* Li<sub>2</sub>HOCl [Pnma]: PBE cell volume per atom 15.1 Å³/atom
* SnGe<sub>2</sub>Si<sub>3</sub>N<sub>8</sub> [Pm], -2% strain applied along the [001] axis: PBE (remark: without LO-TO splitting) ω<sub>max</sub>(Γ) 1017 1/cm
* SnPbGe<sub>2</sub> [P-4m2], -3% strain applied along the [001] axis: LDA (remark: doubtful: the k-mesh, or the interpolation on it, may be too coarse) DOS at the Fermi level 0.128 states/eV per atom
* SrGa2 [P6/mmm], -0.8% uniaxial strain along [1-100]: r2SCAN (remark: without LO-TO splitting) ω<sub>max</sub>(Γ) 226 1/cm
* Ni<sub>4</sub>Ag<sub>5</sub>Sn<sub>3</sub> [P3m1]: SevenNet-0 (machine-learned potential) cell volume per atom 16.6 Å³/atom
* cubic Li<sub>3</sub>Bi [Fm-3m], +1.2% equibiaxial strain in (001): PBE cell volume per atom 19.7 Å³/atom
* GeHg<sub>2</sub>SnO<sub>5</sub> [P3m1], P = 3 GPa: r²SCAN+D3(BJ) cell volume per atom 13.7 Å³/atom
* Mg<sub>3</sub>CdZn<sub>2</sub>O<sub>6</sub> [P3m1], +2% equibiaxial strain in (0001): SevenNet-l3i5 (machine-learned potential) cell volume per atom 13.3 Å³/atom
* Pd<sub>2</sub>CuAg [C2/m]: PET-OMat-S (machine-learned potential) polycrystalline shear modulus in the Voigt-Reuss-Hill approximation 46.22 GPa, Hill Young's modulus E<sub>H</sub> 124.6 GPa, ν<sub>VRH</sub> 0.348, longitudinal acoustic velocity (polycrystalline average) 4.329 km/s, transverse sound velocity v<sub>t</sub> of the polycrystalline aggregate 2.089 km/s, Debye temperature Θ<sub>D</sub> from the average sound velocity 283.1 K
* zinc-blende CdO: PBEsol K<sub>0</sub> 105 GPa; vs lab value: CdO (Fm-3m): bulk modulus = 150 GPa (powder, high-pressure X-ray diffraction)
* Zr2SSe3, sheet: r2SCAN calculated band gap 1.02 eV
* Sr<sub>2</sub>PbTiO<sub>6</sub> [P4/mmm]: MACE-MPA-0 (machine-learned potential) K<sub>0</sub> 136 GPa
* ordered Hf<sub>0.5</sub>Ti<sub>0.5</sub>N [P-6m2], -2% equibiaxial strain in (11-20): PBE (remark: doubtful) mean Fermi speed 4.368 10⁵ m/s
* HfSiC<sub>2</sub> [P3m1]: PBEsol calculated minimum direct band gap 0.838 eV
* SrZrO3 [P4mm]: PBEsol ΔH<sub>f</sub> -3.35 eV per atom; vs lab value: SrZrO3 (Pnma): formation enthalpy = -422.6 kcal/mol (298 K)
* PbMgS<sub>2</sub> [P3m1]: PBEsol electron band mass 0.38 m₀
* Co<sub>2</sub>NiSi<sub>6</sub> [I4/mmm], -1.2% equibiaxial strain in (001): r2SCAN cell volume per atom 12.5 Å³/atom
* PbGeC<sub>2</sub> [P-4m2]: PBEsol (remark: without LO-TO splitting) ω<sub>max</sub>(Γ) 641 1/cm
* ordered Cd<sub>0.5</sub>Mg<sub>0.5</sub>S [P3m1]: PBEsol cell volume per atom 23.7 Å³/atom
* PdTaNbTe<sub>6</sub>, sheet: PBE (remark: doubtful) density of states within about 0.2 eV of the Fermi energy 0.250 states/eV per atom
* CdHgBeTe3 [P3m1]: PBE reciprocal of the direction-averaged inverse hole effective mass 0.129 m₀
* Ta2CN [P-6m2], +1.2% uniaxial strain along [0001]: SevenNet-0 (machine-learned potential) (remark: without LO-TO splitting) ω<sub>max</sub>(Γ) 597 1/cm
* RuCo<sub>2</sub>NiSi<sub>8</sub> [P4/mmm]: MACE-MPA-0 (machine-learned potential) polycrystalline shear modulus in the Voigt-Reuss-Hill approximation 45.38 GPa, Hill Young's modulus E<sub>H</sub> 125.4 GPa, C<sub>11</sub> 243.7 GPa, C<sub>12</sub> 117.5 GPa, C<sub>13</sub> 166.1 GPa, C<sub>33</sub> 205.8 GPa
* La<sub>2</sub>YAl<sub>3</sub>O<sub>9</sub> [P4/mmm]: LAK (remark: doubtful: it includes the strain energy of another functional's geometry) ΔH<sub>f</sub> -3.62 eV per atom